We ran r2SCAN on PtTm (P63/mmc, hexagonal) and found that its ΔHf is -1.4 eV per atom. In the lab, PtTm (Pnma) shows a formation enthalpy of -242 kJ/mol (powder, direct synthesis calorimetry). We ran r²SCAN+rVV10 on GaNi2Sb (Pmn21, orthorhombic) and found that its ΔHf is -0.2 eV per atom.